Calculated properties

Within r²SCAN, CdSnTe2 (R-3m) is found to have an atomic volume of 30 A^3/atom. Within r²SCAN+rVV10, CsAlS4 (P4/ncc) is found to have an atomic volume of 28 A^3/atom. ThRuInH2 (P6_3/mmc) was studied in GGA-PBEsol, where its atomic volume equals 15 A^3/atom. Ca3Y2Ge5 (Cmcm) was studied in r²SCAN, where its atomic volume equals 24 A^3/atom. NaAcS2 (R-3m) was studied in r²SCAN, where its atomic volume equals 27 A^3/atom. Within r²SCAN+rVV10, GeS (P2_13) is found to have an atomic volume of 22 A^3/atom. Experiment gives GeS (Pnma) a volume of 20.54 Å³/atom (diffraction). Within r²SCAN+rVV10, CaV2O6 (I4/mmm) is found to have an atomic volume of 12 A^3/atom. Pd3AuS4 (P2/m) was studied in r²SCAN, where its atomic volume equals 20 A^3/atom. Within r²SCAN+D4, LaSb3S6 (Pc) is found to have an atomic volume of 25 A^3/atom. Within r²SCAN, ScTi2Mo2Tc2 (R-3m) is found to have an atomic volume of 16 A^3/atom. Within r²SCAN, LuZrBe2Si2 (P-3m1) is found to have an atomic volume of 15 A^3/atom. BaSrPt2O6 (P2_1/c) was studied in r²SCAN, where its atomic volume equals 15 A^3/atom.